Computed values

Q: What does HSE06@PBE give for a free-standing 2D crystal of ordered In₀.₅Ga₀.₅S₀.₂₅Se₀.₇₅?
A: The calculated smallest direct gap is 2.502 eV.

Q: What does r2SCAN give for HfMoN₂ [P-3m1, #164] (ε_biax = +0.8% in the (11-20) plane)?
A: The calculated band gap is 0.00 eV.

Task: estimate the GFN1-xTB (tight binding) result for ordered WS₁.₇₅Te₀.₂₅ [Cm, #8] (uniaxial strain ∥ [100]: -0.8%).
Answer: volume 17.3 Å³ per atom

Q: What does PBEsol give for CGe₂NbZr₂ [I-4m2, #119]?
A: The density is 5.474 g/cm³, the mean distance to the nearest neighbour is 2.322 Å, the lattice constant a is 3.740 Å, the lattice constant c is 18.77 Å and the mean distance from the Nb site to its 4 nearest neighbours is 2.498 Å.

Task: estimate the PBEsol result for Al₂AsGaSb₂ [Imm2, #44] (remark: without LO-TO splitting).
Answer: highest zone-center phonon 347 cm⁻¹

Task: estimate the LDA result for CrPTi [P-62m, #189] (at 20 GPa).
Answer: volume 11.2 Å³ per atom
Experimentally, CrPTi (P-62m) at ambient pressure has a volume of 12.96 Å³/atom (diffraction).

Task: estimate the RPBE result for Al₂CuNi [P-6m2, #187] (remark: doubtful).
Answer: mean Fermi velocity 5.596 10⁵ m/s

Task: estimate the rev-vdW-DF2 result for ordered Cd₀.₅Zn₀.₅Te [P-3m1, #164] (remark: doubtful: the gap is so narrow that the bands may be crossed or inverted).
Answer: calculated smallest direct gap 0.113 eV

Task: estimate the HSE06@PBE result for ordered Hf₀.₅Zr₀.₅NF [P-4m2, #115] (uniaxial strain ∥ [110]: +3%).
Answer: calculated band gap 4.88 eV

Task: estimate the PBE+D3(BJ) result for TaW3S8 [Pmm2] (+2% biaxial strain in the (010) plane).
Answer: density of states within about 0.4 eV of the Fermi level 0.212 states/eV per atom, energy relative to the unstrained cell 12.07 meV/atom and mean in-plane stress, positive in tension 5.384 GPa

Task: estimate the PBEsol result for a free-standing 2D crystal of MoSe₂Te₂Ti (using the WMoSe₂Te₂ cell parameters).
Answer: density of states within about 0.2 eV of the Fermi level 0.596 states/eV per atom

Task: estimate the PBEsol result for AlO₃Sc [R3c, #161].
Answer: volume 9.7 Å³ per atom
In experiments on AlO3Sc (Pnma), the volume is 9.30 Å³/atom (diffraction).

Q: What does PBEsol give for BaKNbO₆Zr [F-43m, #216] (ε_biax = +0.8% in the (001) plane)?
A: The electron effective mass is 0.48 electron masses.

Q: What does PBE give for HfO₈Ti₂V [P2, #3]?
A: The magnetic moment is 0.08 μB per atom.

Q: What does HSE06@PBE give for ordered Hg₀.₅Cd₀.₅CO₃ [R-3, #148]?
A: The calculated smallest direct gap is 3.893 eV.

Task: estimate the vdW-DF result for tetragonal OSn ((001) biaxial strain, ε_∥ = +2%, ε_⊥ = 0) (remark: doubtful: it relaxed to a cell whose proportions differ from the given one's by over 8%).
Answer: calculated band gap 1.35 eV
Experimentally, unstrained OSn (P4/nmm) has a band gap of 0.7 eV (indirect, approximate).

Q: What does PBE give for ordered WSe₀.₅Te₁.₅ [P3m1, #156] ((0001) biaxial strain, ε_∥ = -2.4%, ε_⊥ = 0)?
A: The calculated band gap is 0.66 eV.

Q: What does AM05 give for Cr₂S₃ [R-3, #148] (remark: doubtful: it includes the strain energy of another functional's geometry)?
A: The formation energy is -0.62 eV per atom.
Experimentally, Cr2S3 (phase not stated) has a formation enthalpy of -0.8961 eV/atom (298.15 K).

Task: estimate the SevenNet-l3i5 (machine-learned potential) result for rocksalt AsIn (ε_biax = +0.8% in the (111) plane).
Answer: energy relative to the unstrained cell 0.652 meV/atom and mean in-plane stress, positive in tension 0.542 GPa

Task: estimate the PBEsol result for BaCaTi2O6 [R3m] (remark: without LO-TO splitting).
Answer: highest zone-center phonon 812 cm⁻¹

Q: What does LDA give for Br₂V [P-3m1, #164] (remark: not the ground state)?
A: The volume is 23.5 Å³ per atom.

Q: What does MACE-MPA-0 (machine-learned potential) give for Co₃Mn₂Ni₃ [P-4m2, #115]?
A: The volume is 11.4 Å³ per atom.

Task: estimate the PBEsol result for Hf₂N₅Ru₂V [I4/mmm, #139].
Answer: volume 10.2 Å³ per atom

Q: What does PBE+U give for BaCo2B2O6 [I4/mcm]?
A: The formation energy is -2.38 eV per atom.

Q: What does PBE give for SnGe2N4 [Imma]?
A: The formation energy is 0.21 eV per atom.

Q: What does PBE give for Al₅Co₁₂Re₁₂ [I-43m, #217]?
A: The magnetic moment is 0.28 μB per atom.

Task: estimate the optB88-vdW result for ordered ZnS₀.₂Se₀.₄Te₀.₄ [R3m, #160].
Answer: volume 25.8 Å³ per atom

Q: What does PBE+D3(BJ) give for P₂PbSn [R3m, #160]?
A: The density is 5.279 g/cm³, the mean distance to the nearest neighbour is 2.561 Å, the lattice constant a is 4.020 Å, the lattice constant c is 26.16 Å and the mean distance from the P site to its first shell of neighbours is 2.614 Å.

Q: What does LDA give for Ge₄Ni₃Pd [Pm, #6] (at 5 GPa)?
A: The density of states at the Fermi level is 0.260 states/eV per atom.

Task: estimate the MACE-MPA-0 (machine-learned potential) result for CoMnPr [Ima2, #46] (ε_biax = +2.4% in the (001) plane) (remark: doubtful: it relaxed to a cell whose proportions differ from the given one's by over 8%).
Answer: volume 18.1 Å³ per atom

Task: estimate the PBE result for fluorite CaF₂.
Answer: static dielectric constant 8.4
Experiment gives it a static permittivity of 6.81 (fluorite).

Task: estimate the EAM (force field) result for AgAl₂Cu [P-6m2, #187] (ε_biax = +2% in the (10-10) plane).
Answer: energy relative to the unstrained cell 4.936 meV/atom and mean in-plane stress, positive in tension 2.456 GPa